Simulation summary

compound; space group; measured; method; volume per atom [A^3/atom]
Mg6CuGa2; P-62m, No. 189; -; DFT (r2SCAN); 19.0
K3TmOs2O9; P-3m1; -; DFT (r2SCAN); 12.8
Sr3Ga2SnSi; Imm2, No. 44; -; DFT (r2SCAN); 29.0
HfZr4O; C2/c; -; DFT (r2SCAN); 19.7
Hf2Mn3Ru; P63/mmc; -; DFT (r2SCAN); 15.6
Y3PdGa3Ge2; P-62m, No. 189; -; DFT (r2SCAN); 19.9
Li5Cu3Ni2O10; P-1, No. 2; -; r2SCAN+U; 8.4
MgAg2Ga3; Cmmm, No. 65; -; DFT (r2SCAN); 17.7
CrRh4Pt4; I4/mmm, No. 139; -; DFT (r2SCAN); 14.3
Cr2Ni9Sn; P4/mmm, No. 123; -; DFT (r2SCAN); 11.5
Rb2NaPu3O12; R-3m; -; r2SCAN+U; 17.6
Tl2BeSnS4; I-4, No. 82; -; r2SCAN+rVV10; 24.4
HfMoMn4; F-43m, No. 216; -; DFT (r2SCAN); 14.9
NaBa4Pu3O12; C2/m, No. 12; -; DFT (r2SCAN); 16.4
Y3Sc2; C2/c; -; DFT (r2SCAN); 30.1
Rb2InHCl6; Cm, No. 8; -; r2SCAN+rVV10; 26.7
CaLa2PtO6; P21/c, No. 14; -; DFT (r2SCAN); 13.8
In2Sn5Bi2; C2/m, No. 12; -; r2SCAN+rVV10; 28.0
KCdPuCl6; P-31c; -; r2SCAN+rVV10; 30.3
Cs2KPuBr5; Cmc21; -; r2SCAN+U; 42.6
CrI2; Cmc21; volume 33.43 Å³/atom (diffraction); r2SCAN+U+rVV10; 33.7
FePd9Cu2; P4/mmm, No. 123; -; DFT (r2SCAN); 14.2
HfTiPd4; C2/m; -; DFT (r2SCAN); 16.0
Nb3Be2; P4/mbm, No. 127; -; DFT (r2SCAN); 14.2